formula	symmetry	method	V/N [A^3/atom]	lab value
FeNiBe2 intermetallic	I4/mmm, no. 139	r2SCAN meta-GGA	9.2	-
CuCdF4	I4/mcm	r2SCAN meta-GGA	12.2	volume 12.21 Å³/atom (293 K, diffraction)